At the PBE level, MoO9W2 in Cmmm shows a crystallographic density Dx of 5.508 g cm⁻³, a nearest-neighbor distance averaged over all atoms of 1.912 Å, a unit-cell edge length a of 7.444 Å, a length of lattice vector b of 12.88 Å, a c of 3.823 Å and a mean bond length at the W site for 6-fold coordination of 1.914 Å.
At the PBEsol level, As3In5Sb2 in R3m shows a ΔHf of -0.1 eV atom⁻¹.
When the (001) surface of TiO2 (P42/mnm) is measured, the ionisation energy is 7.57 eV (single crystal, (001) face, UPS work function plus XPS valence-band edge). According to WC, the rutile titanium dioxide(001) surface in P42/mnm (4.5 Å film) has an ionisation energy of 5.3 eV.
At the PBEsol level, a (100)-oriented film of Ca3Hg2 (about 8 Å thick) shows a unit-cell edge length a of 4.167 Å, a length of lattice vector b of 8.367 Å, a nearest-neighbor distance averaged over all atoms of 3.086 Å and an out-of-plane distance between the outermost atoms of 6.678 Å.
At the PBE+D3 level, a freestanding sheet of AgCuI2 in P21/m (2 layers) shows an ionisation energy of 5.0 eV.
At the rigid-ion Morse (force field) level, the GeO4Zr(010) surface in P21/m (3.7 Å film) shows a specific surface energy of 1.4 J m-2.
According to PBEsol, rutile chromium dioxide (remark: doubtful: the average over energy may be far from the value at the Fermi level itself, and can even change the other way) has a near-EF spin polarization of 96.59 %.
According to PET-MAD-S 1.6 (machine-learned potential), GePd5Pt3Si7 in Pm has a ΔHf of -0.6 eV atom⁻¹.
At the optB88-vdW level, the Cd2HgMg2Se4Te(100) surface in C2 (19.4 Å film) (remark: doubtful: it includes the strain energy of another functional's geometry) shows a specific surface energy of 0.8 J m-2.
According to r²SCAN, Al2GaInN4 in P-42m has a calculated widest gap in the density of states around EF of 2.382 eV and a calculated E_LUMO − E_HOMO of 2.382 eV.
At the PBEsol level, Ti(Ta) in Cd3Ta in P4/mmm (under +0.5% of biaxial strain in the (001) plane, 1 in 8) shows a ΔE_sub of -1.1 eV.
At the PBE+D3(BJ) level, neutral Al(S) in Al2SSe in P-6m2 (32-atom cell, from the pure elements) shows an energy of formation of 4.8 eV.
According to optB86b-vdW, MoSi in P213 (remark: doubtful: it includes the strain energy of another functional's geometry) has a ΔHf of -0.3 eV atom⁻¹.
When RbBr (NaCl structure, Fm-3m) is measured, the band gap is 7.2 eV. At the PBE0@PBE level, CsCl-type RbBr in Pm-3m shows a calculated energy band gap of 6.1 eV.
As measured, BiI3 (R-3) has an ionisation energy of 6.3 eV (film, ultraviolet photoelectron spectroscopy). At the revTPSS level, a sheet of rhombohedral BiI3 in R-3 (1 layer) shows an ionisation energy of 6.6 eV.
According to PBEsol, Cu(Mn) in MnPtSb in P42/mmc (25% Cu) has a density of states within about 0.4 eV of the Fermi energy of 0.494 states/eV per atom, a near-EF spin polarization of -15.67 %, a total spin magnetic moment of the cell of 13.31 μB and a maximum site-projected spin moment of 3.979 μB.